Simulation summary

PBE+U run on Zn₃Cr₄O₆F₆ (I4̄3m) finished: lattice constant a = 8.211 Å
DFT-PBEsol run on AgCu₃O₂ (R3̄m), under an applied pressure of 16 GPa finished: lattice constant a = 5.262 Å, density = 7.569 g/cm³, mean distance to the nearest neighbour = 1.843 Å, shortest distance from Ag to its first shell of neighbours = 2.058 Å, longest distance from Ag to its first shell of neighbours = 2.058 Å, change in volume = -12.25 %
DFT (LDA) run on CdZnV₂O₇ (C2), +2.25% isotropic strain within the (001) plane finished: lattice constant a = 6.721 Å, lattice constant b = 8.814 Å, lattice constant c = 4.824 Å, density = 4.683 g/cm³, mean distance to the nearest neighbour = 1.775 Å, shortest distance from Zn to its first shell of neighbours = 2.050 Å
DFT-PBE run on ordered Cd₀.₅Zn₀.₅S₀.₅Se₀.₅ (Cm), +1.5% isotropic strain within the (010) plane finished: lattice constant a = 15.50 Å, lattice constant b = 4.049 Å, lattice constant c = 9.992 Å, density = 4.759 g/cm³, mean distance to the nearest neighbour = 2.460 Å, shortest distance from Cd to its first shell of neighbours = 2.560 Å
PBE+D3(BJ) run on ZrSnSe₄ (P2/m), under an applied pressure of 4 GPa finished: lattice constant a = 5.695 Å, lattice constant b = 3.706 Å, lattice constant c = 6.570 Å, density = 6.300 g/cm³, mean distance to the nearest neighbour = 2.669 Å, mean distance from the Zr site to its 6 nearest neighbours = 2.671 Å
DFT-PBE run on β-Ga2O3 (C2/m), +2% uniaxial strain along [010] finished: lattice constant a = 12.33 Å, lattice constant b = 3.149 Å, lattice constant c = 5.889 Å, density = 5.607 g/cm³, mean distance to the nearest neighbour = 1.890 Å, shortest distance from Ga to its first shell of neighbours = 1.860 Å [experimental value: Ga2O3 (C2/m): a = 4.982, c = 13.433 Å (298 K, on the paper's own axes); unstrained Ga2O3 (β, C2/m): density = 5.95 g/cm³]
DFT-PBE run on Bi₄PO₄Cl (C2/m) finished: lattice constant a = 12.61 Å, lattice constant b = 3.885 Å, lattice constant c = 8.140 Å, density = 8.227 g/cm³, mean distance to the nearest neighbour = 2.405 Å, β of the conventional cell = 101.9 °
DFT-PBEsol run on LaYAl₂O₆ (I4̄2m), under an applied pressure of 12 GPa finished: lattice constant a = 5.167 Å, lattice constant c = 7.451 Å, density = 6.307 g/cm³, mean distance to the nearest neighbour = 1.965 Å, shortest distance from Y to its first shell of neighbours = 2.294 Å, longest distance from Y to its first shell of neighbours = 2.294 Å
DFT-PBEsol run on MgGeN2 (P3m1) finished: lattice constant a = 3.209 Å, lattice constant c = 5.369 Å, density = 4.333 g/cm³, mean distance to the nearest neighbour = 1.875 Å, longest distance from N to its first shell of neighbours = 2.148 Å [experimental value: MgGeN2 (Pna21): density = 4.41 g/cm³ (X-ray density, X-ray powder diffraction)]
DFT-PBE run on sodium tetrafluoroaurate (NaAuF₄) (I4/mcm) finished: lattice constant a = 5.808 Å, lattice constant c = 10.69 Å, density = 5.451 g/cm³, mean distance to the nearest neighbour = 2.056 Å [experimental value: a = 5.64, c = 10.49 Å (powder diffraction), density = 5.88 g/cm³ (KBrF4 type, powder, X-ray density)]
DFT (r2SCAN) run on Cs2TaNbO6 (Pmm2), -1.2% biaxial strain in the (001) plane finished: lattice constant a = 3.786 Å, lattice constant b = 7.575 Å, lattice constant c = 6.269 Å, density = 5.871 g/cm³, mean distance to the nearest neighbour = 2.110 Å, shortest distance from Nb to its first shell of neighbours = 1.783 Å
DFT (r2SCAN) run on CdHgTe2 (Pmc21) finished: lattice constant a = 4.643 Å, lattice constant b = 8.023 Å, lattice constant c = 7.613 Å, density = 6.654 g/cm³, mean distance to the nearest neighbour = 2.841 Å, shortest distance from Cd to its first shell of neighbours = 2.838 Å
PBE+U run on cadmium manganite (CdMn₂O₄) (Fddd) finished: lattice constant a = 8.350 Å, lattice constant b = 8.446 Å, lattice constant c = 9.959 Å
DFT-PBE run on HfWSbP (Imm2), +2.4% isotropic strain within the (001) plane finished: lattice constant a = 3.506 Å, lattice constant b = 3.741 Å, lattice constant c = 11.80 Å, density = 11.05 g/cm³, mean distance to the nearest neighbour = 2.613 Å, shortest distance from Sb to its first shell of neighbours = 2.799 Å
DFT-PBE run on cesium strontium bromide (CsSrBr₃) (Pnma) finished: lattice constant a = 8.552 Å, lattice constant b = 11.92 Å, lattice constant c = 8.320 Å, density = 3.606 g/cm³, mean distance to the nearest neighbour = 3.184 Å, shortest distance from Cs to its first shell of neighbours = 3.694 Å
DFT-PBE run on hafnium silicate (HfSiO₄) (R3̄m) finished: lattice constant a = 5.844 Å, lattice constant c = 28.39 Å, density = 3.211 g/cm³, mean distance to the nearest neighbour = 1.706 Å, shortest distance from O to its first shell of neighbours = 1.622 Å, longest distance from O to its first shell of neighbours = 1.943 Å [experimental value: HfSiO4 (hafnon, zircon type, I41/amd): density = 6.976 g/cm³ (from X-ray cell)]
DFT (r2SCAN) run on Pb₃WO₅BrCl (Cmcm), -1% isotropic strain within the (010) plane finished: lattice constant a = 5.594 Å, lattice constant b = 13.48 Å, lattice constant c = 11.08 Å, density = 7.956 g/cm³, mean distance to the nearest neighbour = 2.239 Å, shortest distance from Br to its first shell of neighbours = 3.094 Å
DFT-PBEsol run on ordered Si₂.₅Ge₀.₅N₄ (Pm), -0.75% [100] uniaxial strain finished: lattice constant a = 7.621 Å, lattice constant b = 2.941 Å, lattice constant c = 7.706 Å, density = 3.592 g/cm³, mean distance to the nearest neighbour = 1.740 Å, shortest distance from N to its first shell of neighbours = 1.721 Å
PBE+D3(BJ) run on Bi7AsSe4 (P3m1) finished: lattice constant a = 4.107 Å, lattice constant c = 23.84 Å, density = 8.837 g/cm³, mean distance to the nearest neighbour = 2.970 Å
DFT-PBE run on ordered GaAs₀.₅Sb₀.₅ (P3m1), +3% isotropic strain within the (0001) plane finished: lattice constant a = 4.350 Å, lattice constant c = 6.888 Å, density = 4.945 g/cm³, mean distance to the nearest neighbour = 2.580 Å, shortest distance from Ga to its first shell of neighbours = 2.511 Å, longest distance from Ga to its first shell of neighbours = 2.705 Å
DFT-PBEsol run on MnCoPtNi (Pmmm) finished: lattice constant a = 3.588 Å, lattice constant b = 3.609 Å, lattice constant c = 3.667 Å, density = 12.86 g/cm³, mean distance to the nearest neighbour = 2.544 Å, shortest distance from Pt to its first shell of neighbours = 2.544 Å
DFT (r2SCAN) run on AlBNSb (Cm), -0.75% uniaxial strain along [010] finished: lattice constant a = 16.80 Å, lattice constant b = 3.097 Å, lattice constant c = 4.862 Å, density = 4.580 g/cm³, mean distance to the nearest neighbour = 1.864 Å, shortest distance from Sb to its first shell of neighbours = 2.230 Å
DFT-PBEsol run on Mn₉InGa₂ (P6̄2m), +2% isotropic strain within the (0001) plane (remark: doubtful) finished: lattice constant a = 4.595 Å, lattice constant c = 7.967 Å, density = 8.532 g/cm³, mean distance to the nearest neighbour = 2.450 Å, shortest distance from In to its first shell of neighbours = 2.653 Å, longest distance from In to its first shell of neighbours = 2.653 Å
DFT (LDA) run on ordered Ta₀.₇₅Nb₀.₂₅C (R3̄m), +3% isotropic strain within the (0001) plane finished: lattice constant a = 3.223 Å, lattice constant c = 29.98 Å, density = 12.63 g/cm³, mean distance to the nearest neighbour = 2.237 Å, shortest distance from Ta to its first shell of neighbours = 2.230 Å, longest distance from Ta to its first shell of neighbours = 2.244 Å
PBE+D3(BJ) run on ordered In₀.₇₅Ga₀.₂₅Se (P3m1) finished: lattice constant a = 3.962 Å, lattice constant c = 16.60 Å, density = 5.373 g/cm³, mean distance to the nearest neighbour = 2.616 Å
DFT-PBEsol run on Ag₂BiAsS₄ (C2/m) finished: lattice constant a = 12.44 Å, lattice constant b = 3.843 Å, lattice constant c = 6.690 Å, density = 6.628 g/cm³, mean distance to the nearest neighbour = 2.661 Å, β of the conventional cell = 100.4 °
DFT-PBE run on MgGePBi (R3m) finished: lattice constant a = 3.617 Å, lattice constant c = 27.97 Å, density = 5.297 g/cm³, mean distance to the nearest neighbour = 2.610 Å, shortest distance from Mg to its first shell of neighbours = 2.531 Å, longest distance from Mg to its first shell of neighbours = 2.531 Å
DFT-PBEsol run on Sn₃S₄Se₂, 2D slab, uniaxially strained in-plane by -0.75%, normal to a shortest lattice vector finished: lattice constant a = 3.705 Å, lattice constant b = 19.02 Å, mean distance to the nearest neighbour = 2.586 Å, height between the outermost atoms = 3.275 Å, shortest distance from Sn to its first shell of neighbours = 2.549 Å, longest distance from Sn to its first shell of neighbours = 2.683 Å
DFT-PBE run on Bi₂ScAlO₆ (P4/mmm) finished: lattice constant a = 3.968 Å, lattice constant c = 7.783 Å, density = 7.941 g/cm³, mean distance to the nearest neighbour = 2.082 Å
DFT-PBEsol run on Fe7W (Im-3m) finished: lattice constant a = 5.704 Å, density = 10.28 g/cm³, mean distance to the nearest neighbour = 2.470 Å, shortest distance from W to its first shell of neighbours = 2.470 Å, longest distance from W to its first shell of neighbours = 2.470 Å
PBE+D3(BJ) run on WRe₂SnTe₈ (Pm), under an applied pressure of 6 GPa finished: lattice constant a = 6.268 Å, lattice constant b = 3.324 Å, lattice constant c = 13.28 Å, density = 10.24 g/cm³, mean distance to the nearest neighbour = 2.733 Å, shortest distance from Sn to its first shell of neighbours = 2.843 Å
DFT-PBEsol run on Pt₃Zn₃Sn₂ (R3m) finished: lattice constant a = 4.260 Å, lattice constant c = 28.62 Å, density = 11.28 g/cm³, mean distance to the nearest neighbour = 2.584 Å